- rhombohedral calcium bismuth tin oxide CaBi2SnO6 (space group R-3): SevenNet-l3i5 (machine-learned potential) bulk modulus 73 GPa
- trigonal Nb6WC2P5 (space group P3m1): PET-OMAD-S (machine-learned potential) bulk modulus 210 GPa
- ZrSSe (space group P3m1): PBE+D3(BJ) bulk modulus 39 GPa
- trigonal hafnium tin sulfide HfSnS4 (space group P-3m1): optB88-vdW bulk modulus 39 GPa
- B1 NbC: SevenNet-0 (machine-learned potential) bulk modulus 295 GPa; vs expt.: bulk modulus 307 GPa (initial value from lattice parameter compression, shock-based marker pressure scale, high-pressure X-ray diffraction)
- ZrCo2 (space group Fd-3m): DFT (PBEsol) bulk modulus 208 GPa; vs expt.: bulk modulus 153 GPa
- cubic lithium germanide Li3Ge (space group Fm-3m): revPBE+D3(BJ) bulk modulus 41 GPa
- rhombohedral CoNiAl3 intermetallic (space group R3m): PET-OMat-S (machine-learned potential) bulk modulus 109 GPa
- monoclinic CdZn2SeTe2 (space group Cm): Stillinger-Weber (force field) bulk modulus 58 GPa
- B2 RuSi: MACE-MPA-0 (machine-learned potential) bulk modulus 308 GPa
- rhombohedral ordered Mg0.6Zn0.4O (space group R-3m): DFT (PBEsol) bulk modulus 168 GPa
- 4H-GeC, started as P63mc (form 2): PET-MAD-S 1.6+D3(BJ) (machine-learned potential) bulk modulus 184 GPa
- trigonal ordered InP0.75As0.25 (space group P3m1): SevenNet-l3i5 (machine-learned potential) bulk modulus 55 GPa
- In2TeSe (space group P3m1): rev-vdW-DF2 bulk modulus 24 GPa
- Ti3IrSi4 (space group Pm): PET-OMat-S (machine-learned potential) bulk modulus 157 GPa
- YB6 (space group Pm-3m): DFT (PBEsol) bulk modulus 178 GPa; vs expt.: bulk modulus 165.9 GPa (cubic CaB6-type, 300 K, synchrotron X-ray diffraction in diamond anvil cell)
- cubic Fe5Mo3 intermetallic (space group Im-3m): SevenNet-l3i5 (machine-learned potential) bulk modulus 234 GPa
- BaCaNb2O6 (space group Fm-3m), on the lattice of BaSrNb2O6: vdW-DF-cx bulk modulus 177 GPa
- tetragonal ordered PbS0.5Se0.5 (space group P4/mmm): DFT (r2SCAN) bulk modulus 55 GPa
- trigonal indium gallium aluminum nitride In2GaAl3N6 (space group P31m): MACE-MPA-0+D3(BJ) (machine-learned potential) bulk modulus 173 GPa
- hexagonal strontium hafnium zinc germanide SrHfZn6Ge3 (space group P-6): PET-OMat-S (machine-learned potential) bulk modulus 70 GPa
- cubic perovskite CaMoO3: PET-MAD-S 1.6 (machine-learned potential) bulk modulus 190 GPa
- 2H-SnS2 (space group P-3m1): DFT (LDA) bulk modulus 42 GPa; vs expt.: bulk modulus 27.9 GPa
- tetragonal tantalum aluminum nitride TaAlN (space group P4/nmm): DFT (PBE) bulk modulus 149 GPa
- LiAsO2 (space group R-3m): DFT (PBE) bulk modulus 96 GPa
- rhombohedral manganese cobalt titanium oxide MnCoTi2O6 (space group R3): MACE-MPA-0 (machine-learned potential) (remark: not the ground state) bulk modulus 147 GPa
- monoclinic ordered Ga0.5In0.5YN2 (space group P2/m): MACE-MPA-0 (machine-learned potential) bulk modulus 145 GPa
- CaZn6O7 (space group Imm2): MACE-MPA-0 (machine-learned potential) bulk modulus 115 GPa
- chalcopyrite CdSnAs2: DFT (LDA) bulk modulus 59 GPa
- tetragonal magnesium hafnium arsenide MgHfAs2 (space group I-42d): DFT (PBE) bulk modulus 53 GPa
- 2H-WSe2 (space group P63/mmc): LDA+SOC bulk modulus 54 GPa; vs expt.: bulk modulus 72 GPa
- rock-salt SnS, on the lattice of PbS: DFT (r2SCAN) bulk modulus 42 GPa; vs expt.: unstrained SnS (alpha): bulk modulus 36.6 GPa